Calculated properties

According to LDA, a 2D sheet of GaTe (gallium monotelluride) (+0.75% biaxial strain in its plane) has a calculated smallest direct gap of 1.868 eV. According to GW (G0W0 from LDA), BiTeCl (bismuth tellurium chloride) in P6_3mc (-0.8% biaxial strain in the (0001) plane) has a calculated smallest direct gap of 1.867 eV. When BiTeCl (P63mc) is measured, the band gap is 0.77 eV (an absorption edge that doping may raise slightly, at 5 K, by infrared transmission, on thin flakes).